DFT results

At the GGA-PBEsol level, GdSH (P4/nmm) shows a volume of 15.2 A^3/atom.
At the optB88-vdW level, CO2 (P42/mnm) (at 4 GPa) shows a volume of 11.3 A^3/atom. In the lab, CO2 (Pa-3) at ambient pressure shows a volume of 14.82 Å³/atom (150 K, diffraction).
At the PET-OMat-S (machine-learned potential) level, CsY5S8 (C2/m) ((001) in-plane biaxial strain of -3.6%) shows a volume of 26.5 A^3/atom.
At the BEEF-vdW level, Sc2GeO4 (Fd-3m) (at 8 GPa) shows a volume of 12.8 A^3/atom.
At the CHGNet 0.3.0 (machine-learned potential) level, LuGa2Al4P7 (Imm2) (at 2 GPa) shows a volume of 21.3 A^3/atom.
At the WC level, AgScS2 (P3m1) shows a volume of 20.1 A^3/atom.
At the PET-MAD-S 1.6 (machine-learned potential) level, CuNCO (Cm) shows a volume of 13.3 A^3/atom.
According to PET-OMAD-S (machine-learned potential), InGa4P2As3 (Imm2) ((001) in-plane biaxial strain of -3%) has a volume of 22.0 A^3/atom.
At the r2SCAN+rVV10 level, BaZn2Si (R3m) shows a volume of 23.4 A^3/atom.
At the r²SCAN level, ZrV2Ti3Ge2Si (Amm2) shows a volume of 15.9 A^3/atom.
At the HSE level, Cr3W6Re2 (C2/m) shows a volume of 14.5 A^3/atom.
According to PET-OMAD-S+D3(BJ) (machine-learned potential), SeO2 (Pmc21) (at 4 GPa) has a volume of 12.1 A^3/atom. In the lab, SeO2 (P42/mbc) at ambient pressure shows a volume of 14.65 Å³/atom (173 K, diffraction).
At the r²SCAN level, Pt5Rh3 (R-3m) shows a volume of 14.8 A^3/atom.
At the GGA-PBEsol level, CaOsPtSi2 (I-4m2) shows a volume of 16.7 A^3/atom.
At the PET-MAD-S 1.6 (machine-learned potential) level, Ca2AuGaSe4 (I-42m) shows a volume of 29.5 A^3/atom.
At the GGA-PBEsol level, LaCuAg3Si2 (Amm2) ((001) in-plane biaxial strain of +3%) shows a volume of 18.1 A^3/atom.
According to OFR2, TiRuAs (P-62m) has a volume of 14.8 A^3/atom.
At the PET-OMat-S (machine-learned potential) level, Hf4TiTa (Amm2) shows a volume of 20.8 A^3/atom.
At the HSE level, Pd2NiSi4 (C2/m) (+0.8% strain applied along the [100] axis) shows a volume of 14.7 A^3/atom.
At the PET-OMat-S (machine-learned potential) level, TaCo5Al4 (P4/mmm) shows a volume of 12.1 A^3/atom.
According to r²SCAN, Au8Sn3 (C2/m) has a volume of 19.7 A^3/atom.
At the r²SCAN level, HfSb2 (Pnma) shows a volume of 23.8 A^3/atom. In experiments on HfSb2 (Pnnm), the volume is 24.00 Å³/atom (diffraction).
According to SevenNet-l3i5 (machine-learned potential), Fe4CoGa5 (P4/mmm) ((001) in-plane biaxial strain of +1%) has a volume of 12.3 A^3/atom.
According to r2SCAN+D3(BJ), 1T'-TaTe2 has a volume of 26.5 A^3/atom. When it is measured, the volume is 26.32 Å³/atom (diffraction).
At the GGA-PBEsol level, Mn2AlZn (P4/mmm) shows a volume of 12.5 A^3/atom.
At the EAM (force field) level, Ag5Cu2Au (P1) shows a volume of 15.9 A^3/atom.
According to GGA-PBEsol, TaTi3P4 (C2) (at 16 GPa) has a volume of 13.9 A^3/atom.
At the PET-MAD-S 1.6 (machine-learned potential) level, La3S4 (Cmmm) shows a volume of 29.5 A^3/atom. When La3S4 (I-43d) is measured, the volume is 23.52 Å³/atom (diffraction).
According to GGA-PBEsol, Al4B3P3As4 (R3m) has a volume of 17.8 A^3/atom.
At the r²SCAN level, Nb2MoSe8 (C2/m) shows a volume of 29.6 A^3/atom.
At the r²SCAN level, La4AsP2Se (P2/m) shows a volume of 28.5 A^3/atom.
At the r²SCAN level, V6AlGa (P-4m2) shows a volume of 13.6 A^3/atom.